Simulation summary

- full-Heusler TaFe2Al (space group Fm-3m): PBEsol computed band-gap energy 0.26 eV
- Mg2Cd3Se3Te2 (space group R3m): PBEsol bulk modulus K 45 GPa
- Be3N2 (space group P63/mmc): DD-RSH-CAM computed band-gap energy 5.43 eV; vs lab value: Be3N2 (Ia-3): band gap 3.8 eV (film, ellipsometry)
- Li2ZrF6 (space group P-31m): PET-MAD-S 1.6+D3(BJ) (machine-learned potential) heat of formation -3.73 eV atom⁻¹
- Mo2CuRh (space group P4/mmm): PBEsol min. optical phonon freq. at Γ (imag. as negative) 151.6 1/cm, ρph(300 K) in the ab plane 29.33 μΩ cm, phonon-limited electrical resistivity ρc at 300 K 31.80 μΩ cm, electron-phonon coupling strength λ 1.122, electronic MFP λe (T = 300 K) 2.906 nm
- SnWS4 (space group P-6m2): BEEF-vdW computed band-gap energy 0.00 eV
- ZnSiN2 (space group I-42d), +3% biaxial strain in the (110) plane: PBEsol (remark: without LO-TO splitting) highest Γ-point phonon frequency 832 1/cm
- HfPt3S8 (space group P-3m1), under biaxial strain of +1.5% in the (0001) plane: r2SCAN+D3(BJ) total energy per atom referenced to zero strain 5.744 meV/atom, mean in-plane normal stress in the tension-positive convention 3.135 GPa
- rocksalt PbSe (space group Fm-3m): PET-MAD-S 1.6 (machine-learned potential) V/N 29.6 Å³/atom; vs lab value: volume 28.71 Å³/atom (diffraction)
- MgY2GeO6 (space group R-3): PET-OMat-S (machine-learned potential) bulk modulus K 123 GPa
- CrB-type YGe (space group Cmcm), -1.2% uniaxial strain along [100]: MS-B86bl density of states within about 0.2 eV of the Fermi energy 0.495 states/eV per atom, mean magnitude of the group velocity on the Fermi surface 4.695 10⁵ m/s, total energy per atom referenced to zero strain 1.216 meV/atom, uniaxial stress (tension positive) -1.322 GPa
- TaAu5 (space group C2/m), ε_biax = +3% in the (001) plane, all other strains zero: PBEsol density of states within about 0.2 eV of the Fermi energy 0.496 states/eV per atom, total energy per atom referenced to zero strain 35.08 meV/atom, mean in-plane normal stress in the tension-positive convention 9.938 GPa
- Mg2SiO4 (space group P-3m1), +3.6% [11-20] uniaxial strain: PBEsol static dielectric constant 9.3; vs lab value: unstrained Mg2SiO4 (forsterite, Pnma): static permittivity 6.22 (298 K, at 1 MHz)
- NaLa2TaSO5 (space group Pc): r2SCAN mean nearest-neighbor distance dNN(O) 1.978 Å, mean nearest-neighbor distance dNN(S) 2.586 Å
- TaNb2Mo3 (space group P4/mmm): MS-B86bl heat of formation -0.15 eV atom⁻¹
- CaOs2Al3 (space group P4/mmm): r2SCAN crystallographic density Dx 8.386 g cm⁻³, average nearest-neighbor distance 2.656 Å, lattice parameter along the a axis 3.093 Å, lattice parameter c 10.38 Å, mean Os-site bond distance (CN = 8) 2.599 Å
- ZrAl (space group P4/mmm): LDA heat of formation -0.47 eV atom⁻¹; vs lab value: ZrAl (Cmcm): formation enthalpy -0.44 eV/atom
- Ta7Mo (space group Cmmm): r2SCAN (remark: without LO-TO splitting) highest Γ-point phonon frequency 199 1/cm
- PbSe2 (space group I4/mcm), under biaxial strain of -0.75% in the (001) plane: GFN1-xTB (tight binding) total energy per atom referenced to zero strain 1.178 meV/atom, mean in-plane normal stress in the tension-positive convention -1.063 GPa
- Sr2TeBr2 (space group R-3m), +1.5% uniaxial strain along [0001]: rev-vdW-DF2 min. optical phonon freq. at Γ (imag. as negative) 54.41 1/cm
- ZnCd2Se3 (space group P3m1), -1% [0001] uniaxial strain: PBEsol V/N 26.0 Å³/atom
- Pb2GeSeTe2 (space group Imm2): DD-r2SCANH computed band-gap energy 0.98 eV
- CrGa2S4 (space group P-3m1), under biaxial strain of +1.5% in the (0001) plane: rVV10 density of states within about 0.2 eV of the Fermi energy 0.558 states/eV per atom, spin polarization around the Fermi energy 51.79 %, maximum site-projected spin moment 3.209 μ_B, total energy per atom referenced to zero strain 2.770 meV/atom, mean in-plane normal stress in the tension-positive convention 1.412 GPa
- CsGeSbI6 (space group P312): PET-OMAD-S (machine-learned potential) heat of formation -0.76 eV atom⁻¹
- CoIn4 (space group Ccce), on the lattice of CoSn4: r2SCAN (remark: doubtful) density of states within about 0.4 eV of the Fermi energy 0.611 states/eV per atom, spin polarization around the Fermi energy -33.23 %, maximum site-projected spin moment 1.175 μ_B
- MgIn2 (space group Cmmm): HISS computed band-gap energy 0.00 eV
- SnPo (space group F-43m): r2SCAN+rVV10+SOC V/N 47.6 Å³/atom
- SnSiGe2 (space group P3m1): HSE06 computed band-gap energy 0.00 eV
- LaGaSe2 (space group Pmn21): r2SCAN directional harmonic mean hole mass ⟨1/mh*⟩⁻¹ 0.382 m₀
- IrRh7 (space group Fm-3m): HISS (remark: without LO-TO splitting) highest Γ-point phonon frequency 252 1/cm
- PbSnSeTe (space group R-3m): r2SCAN V/N 30.9 Å³/atom
- Ge3Sn2C3 (space group Fmm2): MACE-MPA-0 (machine-learned potential) V/N 16.3 Å³/atom